Relaxed structures from a DFT study of Cr on As's site in As2Te3 (C2/m)

They can include metastable forms and reference structures, such as a clean host or a free molecule. Learned potentials proposed many of the starting structures, and made any amorphous part.

A periodic cell (As19CrTe30, charge +3, net moment 2 μB), relaxed in HSE06:
50
Lattice="-0.8559 0 9.9521 7.3066 -10.0542 0.0239 7.3066 10.0542 0.0239" pbc="T T T"
Te 5.439 -1.977 0.299
Te 5.445 1.978 0.298
Te 5.379 -6.1 0.366
Te 12.661 -0.002 0.431
Te 5.382 6.106 0.364
As 10.159 -3.966 1.371
As 10.137 -0.002 1.399
As 10.153 3.968 1.369
As 2.977 -2.028 1.464
As 2.983 2.03 1.462
Te 7.3 0 2.545
Te 7.384 -4.065 2.626
Te 7.381 4.06 2.624
Te 7.539 -8.056 2.782
Te 7.539 8.053 2.783
Te 3.626 -4.079 3.397
Te 10.732 -1.989 3.441
Te 10.735 1.988 3.427
Te 3.625 4.071 3.409
Te 3.69 -0.005 3.466
As 8.207 -2.003 4.087
As 8.211 2.001 4.085
As 8.445 -6.025 4.242
As 8.45 6.018 4.237
As 1.202 -0.002 4.253
As 5.22 -2.078 5.695
As 5.226 2.077 5.699
As 5.368 -6.058 5.812
As 12.742 0.003 5.816
As 5.373 6.058 5.81
Te 10.245 0.003 6.555
Te 10.208 -3.999 6.656
Te 2.813 -1.967 6.737
Te 2.817 1.963 6.738
Te 10.203 3.995 6.661
Te 6.064 -0.004 7.191
Te 6.319 -8.064 7.347
Te 6.297 -4.018 7.251
Te 6.303 4.017 7.252
Te 6.318 8.067 7.346
Cr 3.662 0 8.506
As 3.644 -4.09 8.589
As 10.924 -1.963 8.567
As 10.927 1.966 8.574
As 3.652 4.095 8.591
Te 8.403 -2.011 9.596
Te 8.402 1.996 9.595
Te 8.454 -6.075 9.682
Te 1.247 0.003 9.727
Te 8.446 6.074 9.675

A periodic cell (As19CrTe30, charge +1, net moment 2 μB), relaxed in HSE06:
50
Lattice="-0.8559 0 9.9521 7.3066 -10.0542 0.0239 7.3066 10.0542 0.0239" pbc="T T T"
Te 5.417 -1.964 0.277
Te 5.422 1.963 0.28
Te 5.389 -6.046 0.365
Te 5.395 6.054 0.367
Te 12.682 -0.001 0.451
As 10.188 -3.977 1.407
As 2.95 -1.995 1.43
As 10.173 -0.002 1.428
As 2.951 2 1.428
As 10.18 3.977 1.402
Te 7.359 -0.002 2.571
Te 7.445 -4.067 2.673
Te 7.443 4.063 2.674
Te 7.558 -8.037 2.799
Te 7.559 8.034 2.802
Te 3.705 -4.059 3.419
Te 3.693 -0.002 3.409
Te 3.705 4.052 3.417
Te 10.806 -1.989 3.461
Te 10.807 1.979 3.455
As 8.295 -1.995 4.11
As 8.296 1.989 4.11
As 8.545 -6.039 4.266
As 1.222 -0.001 4.251
As 8.545 6.034 4.268
As 5.152 -2.095 5.636
As 5.166 2.094 5.648
As 5.291 -6.057 5.79
As 12.668 0.003 5.84
As 5.301 6.057 5.794
Te 10.195 0.002 6.634
Te 10.156 -3.986 6.673
Te 2.749 -1.972 6.687
Te 2.756 1.974 6.688
Te 10.148 3.982 6.675
Te 6.009 -0.004 7.128
Te 6.255 -4.005 7.192
Te 6.265 4.007 7.202
Te 6.303 -8.043 7.306
Te 6.305 8.049 7.307
Cr 3.634 0.001 8.464
As 3.605 -4.082 8.596
As 10.924 -1.981 8.597
As 10.928 1.985 8.602
As 3.615 4.086 8.602
Te 8.415 -2.019 9.629
Te 8.415 2.006 9.63
Te 8.432 -6.042 9.677
Te 1.213 -0.003 9.704
Te 8.424 6.036 9.677

A periodic cell (As19CrTe30, charge -1, net moment 2 μB), relaxed in HSE06:
50
Lattice="-0.8559 0 9.9521 7.3066 -10.0542 0.0239 7.3066 10.0542 0.0239" pbc="T T T"
Te 5.438 -1.963 0.276
Te 5.444 1.959 0.273
Te 5.341 -6.072 0.391
Te 5.352 6.074 0.382
Te 12.572 0.003 0.451
As 10.164 -4.054 1.431
As 2.979 -1.966 1.392
As 10.072 -0.002 1.442
As 2.985 1.964 1.389
As 10.15 4.053 1.434
Te 7.541 -8.053 2.742
Te 7.406 -4.114 2.678
Te 7.321 -0.008 2.652
Te 7.394 4.109 2.671
Te 7.532 8.057 2.74
Te 3.673 -4.064 3.366
Te 10.786 -2.011 3.439
Te 3.676 -0.004 3.416
Te 10.772 2.012 3.443
Te 3.688 4.061 3.369
As 8.292 -2.045 4.118
As 8.277 2.04 4.114
As 8.529 -6.075 4.224
As 1.204 0 4.192
As 8.514 6.075 4.218
As 5.315 -6.114 5.839
As 5.356 -2.194 5.764
As 12.576 0.004 5.838
As 5.359 2.184 5.763
As 5.313 6.117 5.833
Te 10.12 0.002 6.64
Te 10.148 -4.011 6.66
Te 2.911 -1.963 6.668
Te 2.913 1.958 6.666
Te 10.15 4.013 6.659
Te 6.165 -0.006 7.125
Te 6.261 -8.099 7.315
Te 6.327 -4.124 7.29
Te 6.33 4.126 7.277
Te 6.261 8.102 7.309
Cr 3.753 -0.002 8.437
As 3.612 -4.09 8.584
As 10.819 -1.968 8.62
As 10.818 1.973 8.63
As 3.624 4.085 8.583
Te 8.432 -6.07 9.64
Te 8.336 -2.012 9.639
Te 1.305 -0.001 9.601
Te 8.33 2.007 9.637
Te 8.42 6.068 9.639

A periodic cell (As19CrTe30, charge -3, net moment 2 μB), relaxed in HSE06:
50
Lattice="-0.8559 0 9.9521 7.3066 -10.0542 0.0239 7.3066 10.0542 0.0239" pbc="T T T"
Te 5.499 -1.947 0.233
Te 5.499 1.947 0.229
Te 5.288 -6.116 0.394
Te 5.289 6.115 0.39
Te 12.445 0 0.521
As 3.048 -1.947 1.335
As 3.048 1.942 1.332
As 10.091 -4.078 1.411
As 10.088 4.079 1.41
As 9.888 0.001 1.571
Te 7.571 -8.095 2.694
Te 7.385 -4.255 2.66
Te 7.382 4.252 2.656
Te 7.569 8.098 2.689
Te 7.31 -0.004 2.906
Te 3.703 -4.073 3.287
Te 3.709 4.073 3.289
Te 10.678 -2.044 3.409
Te 3.724 -0.004 3.403
Te 10.674 2.046 3.41
As 8.191 -2.233 4.148
As 1.249 -0.002 4.147
As 8.187 2.235 4.147
As 8.557 -6.143 4.176
As 8.551 6.143 4.171
As 5.524 -2.416 5.818
As 5.518 2.409 5.814
As 5.369 -6.195 5.937
As 12.5 0.001 5.871
As 5.357 6.193 5.927
Te 10.161 -4.021 6.642
Te 3.065 -2.01 6.627
Te 10.03 0.002 6.619
Te 3.059 2.005 6.624
Te 10.172 4.021 6.641
Te 6.2 0 6.897
Te 6.236 -8.196 7.391
Te 6.377 -4.268 7.411
Te 6.374 4.27 7.399
Te 6.232 8.188 7.385
Cr 3.873 -0.001 8.349
As 3.624 -4.096 8.566
As 3.623 4.095 8.565
As 10.714 -1.929 8.695
As 10.715 1.93 8.696
Te 1.403 -0.003 9.512
Te 8.43 -6.14 9.602
Te 8.226 -2.017 9.645
Te 8.226 2.016 9.642
Te 8.428 6.137 9.599

A periodic cell (As19CrTe30, net moment 3 μB), relaxed in DD-RSH-CAM:
50
Lattice="-0.8559 0 9.9521 7.3066 -10.0542 0.0239 7.3066 10.0542 0.0239" pbc="T T T"
Te 5.411 -1.943 0.241
Te 5.414 1.969 0.24
Te 5.404 -6.037 0.374
Te 5.408 6.065 0.371
Te 12.713 0.015 0.476
As 10.177 -3.925 1.406
As 2.93 -2.008 1.423
As 10.196 0.019 1.446
As 2.936 2.032 1.426
As 10.175 3.957 1.409
Te 7.391 0.011 2.605
Te 7.464 -4.054 2.704
Te 7.455 4.079 2.699
Te 7.623 -8.021 2.909
Te 7.62 8.047 2.904
Te 3.771 -4.07 3.449
Te 3.826 0.008 3.417
Te 10.843 -1.974 3.474
Te 10.841 2.001 3.473
Te 3.78 4.091 3.458
As 8.327 -1.986 4.145
As 8.324 2.011 4.14
As 1.371 0.011 4.344
As 8.611 6.037 4.348
As 8.617 -6.016 4.356
As 4.995 -2.066 5.525
As 4.984 2.098 5.51
As 5.224 -6.036 5.749
As 5.214 6.065 5.745
As 12.688 0.014 5.847
Te 2.609 -2.005 6.647
Te 2.604 2.029 6.645
Te 10.076 -3.94 6.688
Te 10.216 0.014 6.652
Te 10.084 3.967 6.686
Te 5.897 0.014 7.049
Te 6.182 -3.964 7.11
Te 6.177 3.989 7.097
Te 6.288 -8.001 7.313
Te 6.289 8.029 7.308
Cr 3.543 0.013 8.423
As 3.621 -4.087 8.596
As 10.947 -1.958 8.603
As 10.944 1.988 8.602
As 3.62 4.118 8.595
Te 8.411 -1.984 9.632
Te 8.408 2.007 9.628
Te 8.409 -6.02 9.695
Te 8.407 6.043 9.689
Te 1.139 0.014 9.765

A periodic cell (As19CrTe30, charge +3), relaxed in DD-RSH-CAM:
50
Lattice="-0.8559 0 9.9521 7.3066 -10.0542 0.0239 7.3066 10.0542 0.0239" pbc="T T T"
Te 5.461 -1.953 0.245
Te 5.352 -6.066 0.347
Te 5.496 1.955 0.251
Te 12.661 0.047 0.433
Te 5.441 6.13 0.351
As 10.202 -3.951 1.412
As 2.959 -2.115 1.429
As 10.114 -0.031 1.414
As 10.107 3.919 1.353
As 3.056 2.055 1.528
Te 7.28 -0.036 2.528
Te 7.357 4.042 2.607
Te 7.444 -4.118 2.657
Te 7.647 -8.066 2.809
Te 7.587 8.038 2.788
Te 3.615 -4.078 3.346
Te 10.723 1.994 3.4
Te 10.728 -1.945 3.55
Te 3.764 -0.069 3.493
Te 3.743 4.041 3.562
As 8.171 -2.015 4.125
As 8.197 1.992 4.069
As 8.524 -6.072 4.34
As 1.265 -0.04 4.31
As 8.447 5.993 4.266
As 5.112 2.119 5.564
As 5.162 -2.031 5.652
As 5.355 -6.043 5.771
As 12.769 0.034 5.812
As 5.366 6.099 5.776
Te 10.247 0.056 6.53
Te 10.162 4.036 6.614
Te 10.199 -3.945 6.659
Te 2.742 -1.932 6.731
Te 2.779 1.916 6.778
Te 6.252 -3.998 7.216
Te 5.945 0.019 7.191
Te 6.274 4.018 7.157
Te 6.31 -8.023 7.356
Te 6.33 8.091 7.35
As 3.585 -4.097 8.521
Cr 3.61 -0.025 8.543
As 10.952 -1.953 8.552
As 10.909 1.958 8.582
As 3.706 4.105 8.594
Te 8.404 -2.092 9.624
Te 8.355 1.923 9.572
Te 1.308 0.088 9.713
Te 8.387 6.052 9.651
Te 8.497 -6.061 9.772

A periodic cell (As19CrTe30, charge +3, net moment 2 μB), relaxed in DD-RSH-CAM:
50
Lattice="-0.8559 0 9.9521 7.3066 -10.0542 0.0239 7.3066 10.0542 0.0239" pbc="T T T"
Te 5.44 -1.996 0.268
Te 5.481 1.966 0.278
Te 5.364 -6.102 0.367
Te 5.441 6.128 0.362
Te 12.681 0.034 0.465
As 10.1 3.95 1.335
As 10.196 -3.934 1.41
As 2.934 -2.069 1.418
As 10.127 -0.01 1.416
As 3.013 2.035 1.51
Te 7.29 -0.022 2.528
Te 7.345 4.052 2.601
Te 7.44 -4.101 2.677
Te 7.548 8.058 2.82
Te 7.628 -8.045 2.86
Te 3.627 -4.123 3.331
Te 10.707 2.014 3.424
Te 10.736 -1.937 3.542
Te 3.769 -0.053 3.453
Te 3.738 4.088 3.515
As 8.178 -2 4.129
As 8.173 2.001 4.079
As 8.46 5.997 4.244
As 1.288 -0.036 4.312
As 8.54 -6.036 4.352
As 5.164 -2.057 5.637
As 5.096 2.1 5.572
As 5.358 -6.063 5.795
As 12.797 0.017 5.807
As 5.362 6.082 5.789
Te 10.271 0.021 6.508
Te 10.169 3.976 6.626
Te 10.196 -3.953 6.681
Te 2.739 -2.001 6.7
Te 2.735 1.993 6.737
Te 6.013 -0.001 7.128
Te 6.258 -4.009 7.233
Te 6.268 3.997 7.172
Te 6.328 -8.046 7.362
Te 6.353 8.081 7.353
As 3.629 -4.116 8.547
Cr 3.631 -0.003 8.479
As 10.974 -1.953 8.574
As 10.922 1.958 8.583
As 3.699 4.109 8.595
Te 8.412 -2.045 9.619
Te 8.361 1.925 9.557
Te 8.392 6.069 9.627
Te 8.482 -6.039 9.751
Te 1.204 0.063 9.768

A periodic cell (As19CrTe30, charge +1), relaxed in DD-RSH-CAM:
50
Lattice="-0.8559 0 9.9521 7.3066 -10.0542 0.0239 7.3066 10.0542 0.0239" pbc="T T T"
Te 5.406 -1.899 0.18
Te 5.411 1.91 0.193
Te 5.421 -6.046 0.377
Te 5.393 6.063 0.367
Te 12.7 0.019 0.471
As 10.153 -3.897 1.418
As 2.936 -2.024 1.389
As 2.952 2.013 1.432
As 10.2 3.973 1.444
As 10.183 0.049 1.457
Te 7.36 0.015 2.585
Te 7.437 -4.047 2.674
Te 7.457 4.082 2.695
Te 7.609 8.04 2.848
Te 7.603 -8.041 2.85
Te 3.774 -4.029 3.438
Te 3.779 0.011 3.416
Te 10.813 -2.002 3.501
Te 10.813 1.997 3.508
Te 3.742 4.048 3.469
As 8.286 -1.989 4.141
As 8.286 2.012 4.144
As 8.561 -6.036 4.312
As 1.318 0.004 4.309
As 8.606 6.056 4.324
As 4.996 2.098 5.5
As 5.11 -2.103 5.616
As 5.217 6.076 5.715
As 5.264 -6.046 5.769
As 12.678 0.011 5.828
Te 10.21 0.003 6.648
Te 10.074 -3.966 6.706
Te 2.722 -1.935 6.735
Te 2.646 1.943 6.714
Te 10.111 3.985 6.68
Te 5.896 0.034 7.117
Te 6.183 4.004 7.065
Te 6.227 -3.998 7.191
Te 6.283 -8.026 7.326
Te 6.279 8.025 7.288
Cr 3.585 0.072 8.446
As 3.621 -4.107 8.59
As 10.943 -1.922 8.609
As 10.946 1.982 8.609
As 3.567 4.184 8.575
Te 8.406 -1.967 9.641
Te 8.388 -6.015 9.702
Te 1.223 0.008 9.682
Te 8.416 2.019 9.654
Te 8.413 6.02 9.69

A periodic cell (As19CrTe30, charge +1, net moment 2 μB), relaxed in DD-RSH-CAM:
50
Lattice="-0.8559 0 9.9521 7.3066 -10.0542 0.0239 7.3066 10.0542 0.0239" pbc="T T T"
Te 5.428 -1.936 0.246
Te 5.422 1.965 0.239
Te 5.412 -6.04 0.373
Te 5.399 6.069 0.37
Te 12.708 0.013 0.49
As 10.156 -3.915 1.392
As 2.928 -2.018 1.413
As 10.166 0.039 1.441
As 2.949 2.021 1.44
As 10.185 3.977 1.431
Te 7.362 0.016 2.575
Te 7.446 -4.052 2.686
Te 7.449 4.076 2.695
Te 7.593 -8.028 2.864
Te 7.597 8.037 2.86
Te 3.742 -4.07 3.433
Te 3.772 0.002 3.404
Te 10.8 -1.969 3.492
Te 10.813 1.986 3.495
Te 3.747 4.084 3.461
As 8.274 -1.98 4.145
As 8.284 2.004 4.147
As 8.576 -6.028 4.334
As 1.306 0.009 4.311
As 8.584 6.041 4.331
As 5.018 2.115 5.508
As 5.098 -2.068 5.593
As 5.217 6.076 5.739
As 5.272 -6.05 5.771
As 12.695 0.015 5.834
Te 10.209 0.011 6.624
Te 10.085 -3.946 6.702
Te 2.687 -1.988 6.663
Te 2.645 2.005 6.66
Te 10.124 3.967 6.689
Te 5.942 0.031 7.084
Te 6.186 4.004 7.102
Te 6.227 -3.99 7.173
Te 6.313 -8.026 7.324
Te 6.297 8.036 7.298
Cr 3.579 0.011 8.434
As 3.628 -4.081 8.592
As 10.952 -1.943 8.611
As 10.948 1.983 8.618
As 3.607 4.129 8.586
Te 8.401 -1.969 9.629
Te 8.399 2.013 9.627
Te 8.403 -6.018 9.694
Te 1.165 0.015 9.728
Te 8.409 6.022 9.684

A periodic cell (As19CrTe30, charge -1), relaxed in DD-RSH-CAM:
50
Lattice="-0.8559 0 9.9521 7.3066 -10.0542 0.0239 7.3066 10.0542 0.0239" pbc="T T T"
Te 5.452 1.934 0.235
Te 5.392 -6.046 0.33
Te 5.416 -1.989 0.261
Te 5.443 6.05 0.315
Te 12.675 0.011 0.368
As 10.249 -4.025 1.422
As 2.922 -2.015 1.409
As 10.176 -0.002 1.393
As 2.967 1.949 1.379
As 10.179 4.005 1.417
Te 7.58 -4.078 2.799
Te 7.504 -0.034 2.777
Te 7.521 4.058 2.778
Te 7.667 -8.041 2.921
Te 7.623 8.049 2.925
Te 3.787 -4.063 3.408
Te 11.046 -1.998 3.418
Te 3.863 -0.027 3.41
Te 10.983 2 3.393
Te 3.857 4.05 3.447
As 8.568 -2.048 4.244
As 8.51 2.018 4.222
As 1.413 -0.01 4.35
As 8.707 -6.052 4.382
As 8.659 6.035 4.376
As 5.09 -2.077 5.555
As 5.077 2.012 5.585
As 5.053 6.004 5.622
As 5.083 -6.034 5.676
As 12.452 -0.012 5.715
Te 2.692 -1.988 6.62
Te 9.968 -4.014 6.682
Te 10.025 -0.004 6.653
Te 2.687 1.963 6.68
Te 9.959 3.989 6.661
Te 6.163 -4.032 7.113
Te 5.979 -0.047 7.121
Te 6.174 4.001 7.068
Te 6.168 8.031 7.138
Te 6.159 -8.032 7.167
Cr 3.593 -0.046 8.447
As 3.625 -4.035 8.605
As 10.905 -2.008 8.559
As 10.884 1.998 8.561
As 3.672 4.003 8.597
Te 8.454 -6.074 9.702
Te 8.394 -2.049 9.668
Te 1.162 -0.001 9.708
Te 8.367 2.005 9.657
Te 8.39 6.064 9.67

A periodic cell (As19CrTe30, charge -1, net moment 4 μB), relaxed in DD-RSH-CAM:
50
Lattice="-0.8559 0 9.9521 7.3066 -10.0542 0.0239 7.3066 10.0542 0.0239" pbc="T T T"
Te 5.393 -6.069 0.332
Te 5.463 -2.067 0.315
Te 5.49 2.034 0.318
Te 5.435 6.064 0.32
Te 12.682 0.001 0.38
As 10.22 -4.005 1.413
As 2.959 -2.021 1.413
As 10.17 -0.003 1.382
As 2.978 1.979 1.391
As 10.173 3.985 1.419
Te 7.5 -0.025 2.748
Te 7.574 -4.086 2.795
Te 7.533 4.063 2.781
Te 7.664 -8.037 2.922
Te 7.64 8.035 2.919
Te 3.801 -4.092 3.414
Te 11.016 -1.996 3.404
Te 3.864 -0.019 3.391
Te 10.97 1.989 3.391
Te 3.846 4.061 3.445
As 8.539 -2.04 4.232
As 8.493 2.014 4.218
As 1.415 -0.01 4.342
As 8.707 -6.061 4.407
As 8.676 6.046 4.401
As 5.02 -2.074 5.554
As 5.035 2.033 5.561
As 5.067 5.998 5.638
As 5.094 -6.04 5.681
As 12.489 -0.011 5.72
Te 2.609 -2.059 6.575
Te 10.051 -0.009 6.635
Te 2.635 2.021 6.61
Te 9.974 -4.004 6.679
Te 9.977 3.976 6.666
Te 6.162 -4.019 7.099
Te 5.985 -0.034 7.084
Te 6.177 3.996 7.07
Te 6.181 -8.045 7.181
Te 6.186 8.028 7.15
Cr 3.622 -0.024 8.475
As 3.638 -4.068 8.616
As 10.904 -2.009 8.555
As 10.884 1.987 8.567
As 3.676 4.033 8.618
Te 8.382 -2.04 9.64
Te 8.357 1.995 9.632
Te 8.442 -6.067 9.691
Te 1.178 -0.008 9.732
Te 8.406 6.054 9.683

A periodic cell (As19CrTe30, charge -3), relaxed in DD-RSH-CAM:
50
Lattice="-0.8559 0 9.9521 7.3066 -10.0542 0.0239 7.3066 10.0542 0.0239" pbc="T T T"
Te 5.464 1.842 0.149
Te 5.471 -2.037 0.263
Te 5.339 6.039 0.293
Te 5.356 -6.1 0.39
Te 12.585 -0.067 0.37
As 2.983 -2.02 1.332
As 10.138 -4.146 1.354
As 10.055 -0.034 1.415
As 3.035 1.789 1.362
As 10.126 4.078 1.559
Te 7.652 -8.082 2.819
Te 7.509 -4.163 2.796
Te 7.479 -0.027 2.809
Te 7.522 4.074 2.788
Te 7.616 8.053 2.932
Te 3.809 4.042 3.301
Te 3.812 -4.035 3.394
Te 10.925 -2.015 3.357
Te 3.872 -0.061 3.355
Te 10.964 1.998 3.41
As 8.474 2.044 4.214
As 8.669 -6.124 4.299
As 8.491 -2.106 4.254
As 1.431 -0.051 4.331
As 8.734 6.181 4.446
As 5.342 2.304 5.476
As 4.938 6.169 5.589
As 12.413 0.012 5.737
As 5.24 -6.071 5.794
As 5.058 -1.765 6.366
Te 2.956 1.881 6.548
Te 9.839 -4.029 6.633
Te 2.43 -2.048 6.564
Te 9.956 0.016 6.607
Te 10.056 3.993 6.646
Te 6.203 4.257 7
Te 6.403 0.55 7.119
Te 6.183 -8.126 7.227
Te 6.063 8.031 7.156
Te 6.208 -4.154 7.321
Cr 3.961 -0.203 8.241
As 3.62 3.913 8.55
As 10.748 -2.013 8.568
As 10.77 1.967 8.636
As 3.664 -4.176 8.679
Te 1.43 -0.089 9.479
Te 8.417 -6.167 9.613
Te 8.26 -2.029 9.666
Te 8.294 2.057 9.7
Te 8.375 5.995 9.702

A periodic cell (As19CrTe30, charge -3, net moment 4 μB), relaxed in DD-RSH-CAM:
50
Lattice="-0.8559 0 9.9521 7.3066 -10.0542 0.0239 7.3066 10.0542 0.0239" pbc="T T T"
Te 5.448 -2.007 0.209
Te 5.334 -6.079 0.35
Te 5.514 2.079 0.399
Te 5.357 6.109 0.429
Te 12.587 -0.003 0.509
As 2.968 -1.967 1.318
As 10.111 -4.041 1.432
As 10.014 -0.004 1.419
As 3.012 1.994 1.426
As 10.115 4.07 1.453
Te 7.29 -0.004 2.619
Te 7.388 -4.19 2.667
Te 7.444 4.212 2.749
Te 7.583 -8.074 2.812
Te 7.62 8.011 2.879
Te 3.792 -4.126 3.329
Te 3.792 -0.003 3.37
Te 10.743 1.967 3.402
Te 3.691 4.102 3.379
Te 10.717 -2.011 3.452
As 8.208 -2.046 4.074
As 8.242 2.072 4.094
As 8.531 -6.06 4.267
As 1.332 -0.005 4.257
As 8.692 6.096 4.373
As 5.273 -2.215 5.623
As 5.295 2.14 5.728
As 5.281 -6.204 5.793
As 12.71 -0.051 5.915
As 5.394 6.091 5.876
Te 2.786 -2.116 6.449
Te 10.213 -3.996 6.643
Te 10.208 -0.032 6.572
Te 2.816 2.036 6.619
Te 10.108 3.912 6.622
Te 6.159 -0.032 7.003
Te 6.258 -4.109 7.163
Te 6.304 -8.069 7.345
Te 6.347 4.022 7.267
Te 6.355 8.036 7.395
Cr 3.725 0.038 8.416
As 3.603 -4.116 8.533
As 10.845 -1.996 8.637
As 10.825 1.931 8.648
As 3.674 4.078 8.654
Te 8.421 -6.07 9.625
Te 8.313 -2.05 9.573
Te 8.292 1.973 9.589
Te 8.386 6.041 9.604
Te 1.219 0.012 9.652

A periodic cell (As19CrTe30, charge -2, net moment 1 μB), relaxed in DD-RSH-CAM:
50
Lattice="-0.8559 0 9.9521 7.3066 -10.0542 0.0239 7.3066 10.0542 0.0239" pbc="T T T"
Te 5.463 -1.979 0.264
Te 5.448 1.963 0.28
Te 5.36 -6.099 0.387
Te 5.33 6.078 0.413
Te 12.586 -0.019 0.512
As 10.087 -4.019 1.413
As 2.983 -1.983 1.403
As 2.961 1.973 1.419
As 10.122 3.998 1.388
As 10.038 -0.002 1.481
Te 7.342 -4.174 2.63
Te 7.241 0.002 2.602
Te 7.377 4.162 2.611
Te 7.514 -8.069 2.749
Te 7.541 8.023 2.747
Te 3.697 -4.112 3.364
Te 3.684 -0.005 3.407
Te 3.651 4.083 3.355
Te 10.663 -2.021 3.463
Te 10.68 1.994 3.453
As 8.132 -2.065 4.066
As 8.151 2.069 4.065
As 8.471 -6.067 4.209
As 1.187 -0.021 4.182
As 8.513 6.031 4.216
As 5.346 -2.26 5.705
As 5.366 2.256 5.748
As 5.457 -6.154 5.872
As 12.753 -0.03 5.905
As 5.458 6.104 5.904
Te 10.249 -3.992 6.615
Te 2.886 -2.014 6.629
Te 10.249 -0.02 6.577
Te 2.897 1.991 6.637
Te 10.251 3.951 6.61
Te 6.144 -0.013 7.049
Te 6.392 -4.11 7.289
Te 6.39 -8.118 7.414
Te 6.384 4.083 7.361
Te 6.381 8.078 7.436
Cr 3.735 -0.013 8.41
As 3.647 -4.119 8.567
As 10.86 -1.976 8.628
As 10.885 1.94 8.609
As 3.61 4.089 8.594
Te 8.39 -6.078 9.602
Te 8.332 -2.005 9.571
Te 1.265 -0.019 9.629
Te 8.353 1.984 9.572
Te 8.429 6.05 9.594

A periodic cell (As19CrTe30, charge +3, net moment 2 μB), relaxed in DD-RSH-CAM:
50
Lattice="-0.8559 0 9.9521 7.3066 -10.0542 0.0239 7.3066 10.0542 0.0239" pbc="T T T"
Te 5.452 -1.983 0.311
Te 5.459 1.982 0.312
Te 5.391 -6.099 0.371
Te 5.397 6.104 0.372
Te 12.679 -0.001 0.457
As 10.147 -3.974 1.379
As 10.13 -0.002 1.413
As 10.139 3.973 1.375
As 2.95 -2.019 1.462
As 2.956 2.02 1.465
Te 7.29 0.001 2.533
Te 7.378 -4.066 2.616
Te 7.373 4.064 2.616
Te 7.541 -8.054 2.786
Te 7.541 8.051 2.787
Te 3.638 -4.103 3.398
Te 10.729 1.982 3.45
Te 3.638 4.097 3.41
Te 10.727 -1.981 3.462
Te 3.698 -0.004 3.465
As 8.186 -2.004 4.099
As 8.19 2.003 4.097
As 8.45 -6.02 4.259
As 1.202 -0.002 4.275
As 8.454 6.014 4.256
As 5.213 -2.078 5.67
As 5.219 2.079 5.675
As 5.383 -6.06 5.801
As 12.774 0.002 5.804
As 5.386 6.059 5.801
Te 10.26 0 6.536
Te 10.209 -3.985 6.659
Te 2.789 -1.986 6.707
Te 2.793 1.984 6.711
Te 10.205 3.98 6.658
Te 6.087 -0.004 7.167
Te 6.303 -4.009 7.252
Te 6.309 4.009 7.255
Te 6.338 -8.062 7.356
Te 6.338 8.064 7.354
Cr 3.66 0 8.492
As 3.658 -4.093 8.587
As 10.937 -1.961 8.572
As 10.939 1.962 8.578
As 3.666 4.097 8.591
Te 8.393 -1.999 9.586
Te 8.39 1.985 9.584
Te 8.44 -6.068 9.675
Te 1.204 0.003 9.728
Te 8.432 6.066 9.669

A periodic cell (As19CrTe30, charge +1, net moment 2 μB), relaxed in DD-RSH-CAM:
50
Lattice="-0.8559 0 9.9521 7.3066 -10.0542 0.0239 7.3066 10.0542 0.0239" pbc="T T T"
Te 5.422 -1.966 0.254
Te 5.428 1.964 0.26
Te 5.412 -6.052 0.364
Te 5.417 6.059 0.369
Te 12.708 0 0.488
As 10.185 -3.953 1.421
As 2.932 -2.02 1.432
As 10.162 -0.002 1.423
As 2.934 2.019 1.431
As 10.178 3.95 1.413
Te 7.346 0 2.529
Te 7.458 -4.065 2.662
Te 7.457 4.061 2.665
Te 7.592 -8.029 2.852
Te 7.593 8.025 2.856
Te 3.751 -4.078 3.417
Te 3.757 -0.001 3.403
Te 3.748 4.073 3.416
Te 10.789 -1.971 3.495
Te 10.793 1.964 3.487
As 8.258 -1.981 4.115
As 8.262 1.977 4.115
As 8.589 -6.027 4.312
As 1.29 -0.002 4.303
As 8.592 6.022 4.315
As 5.06 -2.091 5.56
As 5.074 2.091 5.576
As 5.301 -6.063 5.769
As 5.313 6.062 5.777
As 12.758 0.001 5.857
Te 2.656 -2.012 6.648
Te 10.264 0.001 6.618
Te 10.163 -3.958 6.681
Te 2.663 2.017 6.652
Te 10.154 3.952 6.679
Te 5.941 -0.004 7.076
Te 6.221 -3.981 7.152
Te 6.233 3.984 7.166
Te 6.335 -8.022 7.345
Te 6.337 8.027 7.348
Cr 3.565 0.001 8.439
As 3.615 -4.102 8.584
As 10.963 -1.966 8.617
As 10.966 1.966 8.621
As 3.623 4.105 8.593
Te 8.421 -2.006 9.615
Te 8.42 1.995 9.614
Te 8.415 -6.015 9.686
Te 1.136 -0.003 9.74
Te 8.409 6.011 9.684

A periodic cell (As19CrTe30, charge -1, net moment 2 μB), relaxed in DD-RSH-CAM:
50
Lattice="-0.8559 0 9.9521 7.3066 -10.0542 0.0239 7.3066 10.0542 0.0239" pbc="T T T"
Te 5.391 -1.951 0.259
Te 5.388 1.957 0.256
Te 5.377 -6.053 0.381
Te 5.366 6.049 0.383
Te 12.667 -0.002 0.502
As 10.128 -3.971 1.42
As 2.91 -2.01 1.415
As 10.125 0.005 1.429
As 2.909 2.013 1.409
As 10.141 3.974 1.42
Te 7.319 0.007 2.549
Te 7.402 -4.084 2.657
Te 7.414 4.081 2.665
Te 7.551 -8.039 2.836
Te 7.553 8.03 2.838
Te 3.715 -4.09 3.369
Te 3.727 -0.001 3.378
Te 10.784 1.987 3.444
Te 3.707 4.089 3.365
Te 10.764 -1.992 3.451
As 8.248 -1.995 4.091
As 8.269 1.998 4.097
As 8.554 -6.028 4.269
As 1.273 -0.001 4.271
As 8.562 6.027 4.273
As 5.146 -2.122 5.653
As 5.144 2.118 5.652
As 5.434 -6.083 5.87
As 12.83 -0.005 5.943
As 5.42 6.079 5.862
Te 10.23 -3.961 6.63
Te 2.701 -2.018 6.634
Te 10.315 -0.001 6.578
Te 2.697 2.014 6.629
Te 10.242 3.959 6.629
Te 5.996 0.001 7.083
Te 6.286 -3.953 7.244
Te 6.276 3.96 7.241
Te 6.402 -8.032 7.427
Te 6.397 8.02 7.425
Cr 3.578 0 8.421
As 3.598 -4.106 8.601
As 10.933 -1.967 8.621
As 10.936 1.961 8.61
As 3.585 4.11 8.594
Te 8.369 -6.013 9.641
Te 8.391 -1.983 9.577
Te 8.396 1.984 9.575
Te 8.377 6.006 9.642
Te 1.133 -0.003 9.689
